We ran HSE06 on ordered Sc0.5Al0.5N (P3m1) and found that its theoretical smallest direct gap is 4.173 eV. We ran LDA on Au1 Ga2 Li1 (Fm-3m) and found that its volume per atom is 15.1 Å3/atom. When cubic barium fluoride (Fm-3m) is calculated with MACE-MPA-0 (machine-learned potential) (remark: without LO-TO splitting), the highest Γ-point phonon frequency is 242 cm^-1. In the lab, BaF2 (Fm-3m) shows a highest zone-centre phonon of 240.9 cm⁻¹ (fluorite, single crystal, 300 K, Raman spectroscopy). When c-boron nitride is calculated with GW (G₀W₀@PBE), the theoretical smallest direct gap is 10.94 eV. Measurements on BN (hexagonal (layered), P63/mmc) find a smallest direct gap of 6.42 eV (film, 300 K, photocurrent excitation spectroscopy).